First-principles data

- Pd2Ni5 (No. 166), magnetic ordering: ferromagnetic: DFT (PBEsol) net magnetic moment 0.57 μB per atom
- Sr2RuNbO6 (P4/mmm), +2% uniaxial strain along [001]: DFT (PBE) net magnetic moment 0.07 μB per atom
- CrV2C2 (P4/mbm): DFT (PBE) net magnetic moment 0.00 μB per atom
- SrNi3Sn4O12 (No. 204): r2SCAN meta-GGA net magnetic moment 0.30 μB per atom
- VPtS2Se2 (No. 10): r²SCAN+rVV10 net magnetic moment 0.20 μB per atom
- Fe2CoNi (No. 25), shear strain of +1.2% between the [001] and [010] directions: DFT (PBEsol) net magnetic moment 1.73 μB per atom
- Co8NiB2Si4 (I-42m): DFT (PBE) net magnetic moment 0.11 μB per atom
- VTaO4 (No. 36), under 10 GPa pressure: mBJ net magnetic moment 0.33 μB per atom
- YMn2Si2 (No. 139): DFT (PBEsol) net magnetic moment 0.68 μB per atom
- CoMnP (No. 189), relaxed from P-62m: DFT (PBEsol) net magnetic moment 0.97 μB per atom [experiment: CoMnP (Pnma): saturation moment per atom = 1 μB (approximate)]
- Fe2Pd4GeSi (No. 123): DFT (PBEsol) (remark: not the ground state) net magnetic moment 0.73 μB per atom
- 2H-BaMnO3 (P63/mmc): DFT (PBEsol) (remark: not the ground state) net magnetic moment 0.60 μB per atom
- MnCoV4O8 (I-4): PBE+U net magnetic moment 0.00 μB per atom
- PdNi3 (No. 166), magnetic ordering: ferromagnetic: DFT (PBE) net magnetic moment 0.55 μB per atom [experiment: Ni0.75Pd0.25 (alloy, Fm-3m): saturation moment per atom = 0.59 μB]
- YMn6Sn4Ge2 (No. 191): DFT (PBEsol) net magnetic moment 0.95 μB per atom [experiment: saturation moment per atom = 0.9846 μB (hexagonal, Ge on 2c, single crystal, 1.8 K, DC magnetization)]
- NdGa3 (No. 221): r²SCAN+rVV10 net magnetic moment 0.00 μB per atom
- Mn2Co3Pt3 (No. 25), using the Mn2Co3Ni3 cell parameters: DFT-LDA net magnetic moment 0.70 μB per atom
- Cu2CdSnO4 (P-3m1), +2.4% shear strain between [1-100] and [11-20]: DFT (PBEsol) net magnetic moment 0.08 μB per atom
- LaTiAl2O6 (No. 155): HSE06 hybrid DFT net magnetic moment 0.10 μB per atom
- rutile FeF2 (No. 136), using the MnF2 cell parameters: AM05 net magnetic moment 1.33 μB per atom [experiment: FeF2 (amorphous): saturation moment per atom = 1.3 μB (film, approximate; saturated at high field, below 21 K, magnetization)]
- Li4Fe2SiGe (No. 164): DFT (PBE) net magnetic moment 0.00 μB per atom
- TiAu2 (I4/mmm), +1.6% biaxial strain in the (001) plane, other dimensions held: r2SCAN meta-GGA net magnetic moment 0.18 μB per atom
- SmNiFeGa2 (No. 119): DFT (PBEsol) (remark: not the ground state) net magnetic moment 1.43 μB per atom
- PbNiSn (No. 142): DFT (PBE) net magnetic moment 0.00 μB per atom
- SrNiAu2As (P4/nmm): DFT (PBE) net magnetic moment 0.00 μB per atom
- SrMn5As3 (Cmcm): DFT (PBE) net magnetic moment 0.00 μB per atom
- Ca2InNiO5 (No. 46): r2SCAN meta-GGA net magnetic moment 0.11 μB per atom
- PdCuCoSn (F-43m), at 5 GPa: DFT (PBE) net magnetic moment 0.36 μB per atom
- CdFe2SiO6 (No. 164): DFT (PBEsol) net magnetic moment 0.66 μB per atom
- ordered Mo0.5W0.5Co2 (No. 216): DFT (PBE) net magnetic moment 0.31 μB per atom
- FeCoPdNi (No. 47), uniaxial ε_[010] = +3%, ε_⊥ = 0: DFT (PBEsol) net magnetic moment 1.42 μB per atom [experiment: unstrained Fe0.25Co0.25Ni0.25Pd0.25 (alloy, Fm-3m): saturation moment per atom = 1.478 μB (magnetization isotherm at 50 K)]
- RbK2Fe2F7 (No. 139): r2SCAN meta-GGA net magnetic moment 0.00 μB per atom